Computed values

Compound, Symmetry, Case, experiment, Method, Volume per atom [A^3/atom]
Si6Ta2Ti, C222, -, -, LDA, 14.0
HfSSe, P3m1, +2% [11-20] uniaxial strain, -, PBE+D3(BJ), 23.1
Bi4PO4I, C2/m, -, -, r2SCAN, 20.1
GaN3Y2, P3m1, -, -, PBEsol, 15.7
Sn3Ge3N8, R3, -, -, PET-OMat-S (machine-learned potential), 13.6
Cs2Mg5Sn3, I4/mmm, -, -, PET-OMAD-S (machine-learned potential), 30.7
InY3Al2N6, Cm, -, -, PBEsol, 14.3
perovskite GdO3Sc, -, "biaxial ε_∥ = -1.5%, (001) plane", unstrained GdO3Sc (Pnma): volume = 12.47 Å³/atom (diffraction), SevenNet-0 (machine-learned potential), 12.6
SiGeO4, Cmmm, -, -, vdW-DF-cx, 8.8
ZrGeTe4, Cmc21, -, "volume = 29.04 Å³/atom (150 K, diffraction)", r²SCAN+D3(BJ), 29.8
C2TaV, R-3m, -, -, PET-OMat-S (machine-learned potential), 10.2
Al6As5P, P3m1, -, -, PET-OMat-S (machine-learned potential), 23.1
Al4CuNi3, P4/mmm, -, -, optB88-vdW, 12.5
Ag2NiSn, Pm, "biaxial ε_∥ = +3.6%, (001) plane", -, PBE, 18.1
AlFe3O6, R3, -, -, rigid-ion Morse (force field), 9.2
HgZn3Se2Te2, P3m1, +1.5% biaxial strain in the (0001) plane, -, Stillinger-Weber (force field), 27.0
GaSSeTl, P3m1, "biaxial ε_∥ = +0.75%, (0001) plane", -, PBE+D3(BJ), 26.3
Na2O2Pt, Immm, +0.5% [001] uniaxial strain, unstrained Na2O2Pt (Immm): volume = 13.71 Å³/atom (diffraction), rev-vdW-DF2, 13.9
As3GaIn2, P3m1, -, -, PBE, 27.9
tetragonal SeTl, -, -, volume = 28.02 Å³/atom (diffraction), LDA, 26.0
GeN4Pb2Zr, Cm, -, -, MACE-MPA-0 (machine-learned potential), 17.3
Sn2GeSiO8, Imm2, -, -, SevenNet-l3i5+D3(BJ) (machine-learned potential), 10.6
HfO6Sc2Sn, R-3, at 3 GPa, -, r²SCAN+rVV10, 13.6
Zr2Al3C4, P63/mmc, -, -, MACE-MPA-0 (machine-learned potential), 12.1
InSb3Se3Te3, Cm, -, -, PBE+D3(BJ), 28.5
ordered Fe3Ge0.5Si0.5, P4/mmm, "biaxial ε_∥ = -2%, (001) plane", -, PBEsol, 11.1
LaBiAl2O6, I-42m, +1.5% biaxial strain in the (001) plane, -, CHGNet 0.3.0 (machine-learned potential), 11.3
Ge2Ga2S5, P-3m1, -, -, LDA, 18.2
ordered HgS0.8Se0.2, Imm2, -, -, r2SCAN, 26.8
Ca2CuO3, Immm, -, volume = 12.56 Å³/atom (diffraction), SevenNet-l3i5 (machine-learned potential), 12.8
ordered Mg0.2Hg0.2Zn0.6Se, R3m, -, -, PET-MAD-S 1.6 (machine-learned potential), 24.8
CHf6N5, P-3m1, -0.5% [1-100] uniaxial strain, -, r2SCAN, 11.6